Zn5Pb2STe6 in No. 160 / GGA-PBE / computed VBM–CBM gap 0.00 eV
Al2PAs in No. 156 / PBE0@PBE / computed VBM–CBM gap 3.05 eV
Pd2IrCo2Si5 in No. 99, at 9 GPa / AM05 / computed VBM–CBM gap 0.00 eV
Ba2N in R-3m / WC / computed VBM–CBM gap 0.00 eV [experimental value: band gap 0 eV (metallic, no gap)]
IrMoGe2 in No. 4, -2.4% biaxial strain in the (001) plane / GGA-PBEsol / computed VBM–CBM gap 0.00 eV
La3ScO6 in P3m1 / r²SCAN / computed VBM–CBM gap 3.77 eV
Cu2AgPt in No. 12, on the lattice of PtNiCu2 / GGA-PBEsol / computed VBM–CBM gap 0.00 eV
Si2As3PO14 in No. 1, +2% biaxial strain in the (001) plane / HSE06@PBE / computed VBM–CBM gap 4.42 eV